PW91 predicts that β-Si3N4 in P63/m has a hole eff. mass (directional harmonic avg.) of 1.001 m_0.
r2SCAN meta-GGA predicts that melilite-type Ba2CdGe2O7 (lattice parameters set to Ba2ZnGe2O7 values) has a computed band gap of 3.69 eV.
GGA-PBEsol predicts that orthorhombic Ge3Si5 in Amm2, no. 38 (under biaxial strain of +2% in the (100) plane) has a lowest zone-centre optic mode frequency (negative when imaginary) of 77.45 cm⁻¹.
HSE06 hybrid DFT gives a two-dimensional crystal of MoTe4W a VBM depth below vacuum of 5.11 eV.
GGA-PBEsol gives orthorhombic GeO10Zr4 in Immm, no. 71 (remark: doubtful) a hole eff. mass (directional harmonic avg.) of 0.900 m_0.
HSE06 hybrid DFT gives trigonal AlAs6Ga3In2 in P31m, no. 157 (applied [11-20]–[0001] shear of +4.5%) (remark: doubtful: the step to a band edge, which was taken from another method's bands, may not hold here) a computed band gap of 0.79 eV.
DFT-LDA gives rhombohedral BiGeSbTe4 in R3m, no. 160 (under biaxial strain of -1.5% in the (0001) plane) an energy difference ΔE with respect to the unstrained lattice of 3.471 meV per atom and an average in-plane stress (tensile positive) of -1.238 GPa.
r2SCAN meta-GGA predicts that tr3-calcium disilicide (starting from R-3m structure 1) has a density of states within about 0.2 eV of the Fermi energy of 0.186 states/eV per atom and a mean magnitude of the group velocity on the Fermi surface of 4.034 10⁵ m/s.
rev-vdW-DF2 predicts that orthorhombic GeS in Pnma (+2.4% biaxial strain in the (100) plane) has a mean atomic volume of 21.7 Å³/atom. Measurements on unstrained GeS (Pnma) find a volume of 20.48 Å³/atom (diffraction).
GGA-PBEsol gives orthorhombic CoFe in Cmmm, no. 65 (P = 2 GPa) a magnetization M of 2.13 μB per atom. Experimentally, CoFe (CuZn type, Pm-3m) at ambient pressure has a saturation moment per atom of 2.35 μB (0 K, ordered state).
WC gives hexagonal Fe2SiSn in P-6m2, no. 187 a density of states within about 0.4 eV of the Fermi energy of 0.898 states/eV per atom, a spin polarization near the Fermi level of -54.81 % and a largest single-site spin moment (m_max) of 1.230 Bohr magnetons.
GGA-PBEsol gives tetragonal AlRe2 in I4/mmm, no. 139 a product of resistivity and electron mean free path in the ab plane of 11.08 10⁻¹⁶ Ω m² and a c-axis resistivity–mean free path product of 13.62 10⁻¹⁶ Ω m².
GGA-PBEsol gives tetragonal O6SnSr2Ti in I4/m, no. 87 (+1.5% strain applied along the [001] axis) a mean atomic volume of 12.6 Å³/atom.
r2SCAN meta-GGA gives NiFe in R-3m (+1.5% biaxial strain in the (0001) plane, other dimensions held) a magnetization M of 1.76 μB per atom. When unstrained Fe0.5Ni0.5 (alloy, Fm-3m) is measured, the saturation moment per atom is 1.56 μB (single crystal, 300 K, disordered, volume magnetization).
GGA-PBE gives MnCoPt3Pd3 in P-4m2 a density of states within about 0.2 eV of the Fermi energy of 1.144 states/eV per atom, a spin polarization near the Fermi level of -24.71 % and a largest single-site spin moment (m_max) of 3.855 Bohr magnetons.
HSE06@PBE predicts that trigonal MoS2Se2W in P3m1, no. 156 (under biaxial strain of +1% in the (0001) plane) has a computed Eg (direct) of 1.992 eV. Experimentally, MoS2Se2W (alloy, P63/mmc) has an optical gap of 1.74 eV (nanostructure, UV-Vis absorbance).
GGA-PBEsol gives orthorhombic Li2PdSe2 in Immm, no. 71 a mean atomic volume of 20.7 Å³/atom.
GGA-PBEsol predicts that orthorhombic HfNbSi4Ti2 in Pmmm, no. 47 (under biaxial strain of +0.75% in the (100) plane) has a longest Hf–neighbour distance in the first coordination sphere of 2.985 Å and a perpendicular strain ε⊥ along the (100) normal of -0.697 %.
r2SCAN meta-GGA gives rhombohedral indium sulfide in R-3, no. 148 a mean atomic volume of 23.1 Å³/atom. When In2S3 (R-3c) is measured, the volume is 21.83 Å³/atom (diffraction).
r2SCAN meta-GGA predicts that orthorhombic CoLaO2Te in Pmm2, no. 25 (remark: doubtful: the average over energy may be far from the value at the Fermi level itself, and can even change the other way) has a density of states within about 0.2 eV of the Fermi energy of 0.232 states/eV per atom.
DFT-LDA predicts that tetragonal Al3Co4Fe in P4/mmm, no. 123 (under biaxial strain of +1% in the (100) plane) has a density of states within about 0.2 eV of the Fermi energy of 0.411 states/eV per atom, a spin polarization near the Fermi level of 40.82 % and a largest single-site spin moment (m_max) of 2.832 Bohr magnetons.
GGA-PBE predicts that a sheet of CdBr2 (-0.75% biaxial strain in its plane) has an average nearest-neighbor distance of 2.812 Å, a separation of the outermost nuclei along the surface normal of 3.164 Å, a minimum first-shell distance around Br of 2.812 Å and a longest Br–neighbour distance in the first coordination sphere of 2.812 Å.
GGA-PBE predicts that orthorhombic F5W2 in Imma, no. 74 (remark: doubtful: the cells may be in different spin or electronic states, so their differences needn't come from the stated change) has a density ρ of 5.994 g cm⁻³, an average nearest-neighbor distance of 1.993 Å, a lattice constant a of 7.894 Å, a b lattice parameter of 8.059 Å, a length of lattice vector c of 8.060 Å and an average distance from the W site to its first coordination shell of 2.007 Å.
DFT-LDA predicts that monoclinic AlN2Sc in C2/m, no. 12 has a mean atomic volume of 9.6 Å³/atom.
GGA-PBE gives cubic titanium orthosilicate in F-43m, no. 216 (lattice parameters set to HfSiO4 values) an average nearest-neighbor distance of 1.733 Å and a mean distance d_avg of the 4 nearest atoms from the Ti site of 1.889 Å.
GGA-PBE predicts that dolomite-type B2O6SnSr in R-3, no. 148 has a lowest zone-centre optic mode frequency (negative when imaginary) of 114.9 cm⁻¹, an ε∞ (isotropic average) of 3.207, a polarization-averaged long-wavelength refractive index of 1.791 and an extraordinary minus ordinary refractive index of -0.150.
GGA-PBEsol gives monoclinic AgAlO12Sb4 in P2/m, no. 10 (applied [100]–[010] shear of +6.75%) an average nearest-neighbor distance of 1.988 Å, a minimum first-shell distance around Ag of 2.240 Å and a longest Ag–neighbour distance in the first coordination sphere of 2.402 Å.
GGA-PBEsol predicts that Rb2PdF6 in Fm-3m (-3% biaxial strain in the (001) plane, other dimensions held) has a lowest zone-centre optic mode frequency (negative when imaginary) of 72.61 cm⁻¹, an ε∞ (isotropic average) of 2.436, a polarization-averaged long-wavelength refractive index of 1.561 and an extraordinary minus ordinary refractive index of 0.000.
GGA-PBE gives tetragonal Ge2LaMn2 in I4/mmm, no. 139 (under biaxial strain of -4.5% in the (001) plane) a lattice constant a of 3.873 Å, a length of lattice vector c of 11.81 Å, a density ρ of 7.386 g cm⁻³, an average nearest-neighbor distance of 2.560 Å, a minimum first-shell distance around La of 3.125 Å and a longest La–neighbour distance in the first coordination sphere of 3.531 Å. When unstrained Ge2LaMn2 (ThCr2Si2 type, I4/mmm) is measured, a = 4.198, c = 10.985 Å (powder, X-ray diffraction).
GGA-PBEsol gives hexagonal As3Ga3MgMn6 in P-6m2, no. 187 (remark: doubtful: it includes the strain energy of another functional's geometry) an E_f of -0.20 eV atom⁻¹.
DFT-LDA gives tetragonal Co3FeMnNi3 in P-4m2, no. 115 (under biaxial strain of +3.6% in the (001) plane) a magnetization M of 1.37 μB per atom.
r2SCAN meta-GGA predicts that Cs2ZrBr3I3 in R3m (+2% biaxial strain in the (0001) plane) has a hole eff. mass (directional harmonic avg.) of 0.908 m_0, an energy difference ΔE with respect to the unstrained lattice of 1.795 meV per atom and an average in-plane stress (tensile positive) of 0.355 GPa.